Computed values

Within GGA-PBEsol, LaCoAlGa (space group #36) is found to have a density of 6.769 g/cm³, a lattice constant a of 4.166 Å, a lattice constant c of 7.082 Å and a mean distance from the La site to its 13 nearest neighbours of 3.158 Å.

Within r²SCAN, InGeTe2 (space group #227) is found to have a density of 6.481 g/cm³, a mean distance to the nearest neighbour of 3.026 Å and a lattice constant a of 12.20 Å.

Ca3Cd (space group #63) was studied in r²SCAN, where its density equals 2.656 g/cm³, its mean distance to the nearest neighbour equals 3.251 Å, its lattice constant a equals 4.147 Å, its lattice constant b equals 13.59 Å, its lattice constant c equals 10.33 Å and its mean distance from the Cd site to its 8 nearest neighbours equals 3.311 Å.

HfTiMoS6 (space group #146) was studied in r²SCAN+rVV10, where its density equals 4.739 g/cm³, its mean distance to the nearest neighbour equals 2.446 Å, its lattice constant a equals 5.993 Å, its lattice constant c equals 17.39 Å and its mean distance from the Ti site to its 6 nearest neighbours equals 2.436 Å.

HfZrGeO6 (space group #107) was studied in r²SCAN, where its density equals 7.855 g/cm³, its mean distance to the nearest neighbour equals 2.142 Å, its lattice constant a equals 3.520 Å, its lattice constant c equals 14.96 Å and its mean distance from the Ge site to its 8 nearest neighbours equals 2.122 Å.

Within r²SCAN, HfTi5Ga2O2 (space group #38) is found to have a density of 7.045 g/cm³, a mean distance to the nearest neighbour of 2.226 Å, a lattice constant a of 8.363 Å, a lattice constant b of 3.165 Å and a lattice constant c of 10.50 Å.

Within r²SCAN, Pt3NiZn (space group #63) (ferromagnetic (001) planes stacked antiferromagnetically) is found to have a density of 16.82 g/cm³ and a mean distance to the nearest neighbour of 2.624 Å.

YPdP (space group #187) was studied in r²SCAN, where its density equals 6.625 g/cm³, its mean distance to the nearest neighbour equals 2.607 Å, its lattice constant a equals 4.120 Å, its lattice constant c equals 3.859 Å and its mean distance from the Pd site to its 3 nearest neighbours equals 2.379 Å.

Within HSE, KTlCa2Br6 (space group R3) is found to have a density of 3.727 g/cm³, a mean distance to the nearest neighbour of 2.981 Å, a lattice constant a of 7.904 Å, a lattice constant c of 19.84 Å and a mean distance from the Ca site to its 6 nearest neighbours of 2.908 Å.

CsRbCd2Bi2 (space group P4mm) was studied in GGA-PBEsol, where its density equals 6.532 g/cm³, its mean distance to the nearest neighbour equals 3.266 Å, its lattice constant a equals 4.987 Å, its lattice constant c equals 8.803 Å and its mean distance from the Cd site to its 4 nearest neighbours equals 3.035 Å.

Ga6As5Sb (space group #6) was studied in r²SCAN, where its density equals 5.329 g/cm³, its mean distance to the nearest neighbour equals 2.465 Å, its lattice constant a equals 7.041 Å, its lattice constant b equals 4.066 Å, its lattice constant c equals 9.956 Å and its β of the conventional cell equals 90.04 °.

CaC2-II (space group C2/c) was studied in GGA-PBEsol, where its density equals 2.274 g/cm³, its mean distance to the nearest neighbour equals 1.687 Å, its lattice constant a equals 6.530 Å, its lattice constant b equals 4.086 Å, its lattice constant c equals 7.300 Å and its β of the conventional cell equals 106.0 °. When CaC2 (C2/c) is measured, the density is 2.17 g/cm³ (II, X-ray density) and a = 6.6, b = 4.19, c = 7.31 Å (83 K, on the paper's own axes).